## rhombohedral Ga$_3$Al$_2$P$_4$Bi (space group R3m)
optPBE-vdW results
density of electronic states g(E) within roughly 0.2 eV on either side of the Fermi level: 0.146 states/eV per atom

## Ni (space group Fm-3m)
LDA (VWN) results
density of electronic states g(E) within roughly 0.2 eV on either side of the Fermi level: 1.705 states/eV per atom
mean Fermi velocity ⟨v$_F$⟩: 2.781 10⁵ m/s
spin polarisation near the Fermi level: -79.74 %
largest local magnetic moment (spin contribution): 0.640 μ_B
experiment: ordered moment = 0.62 μB (for Ni, neutron scattering)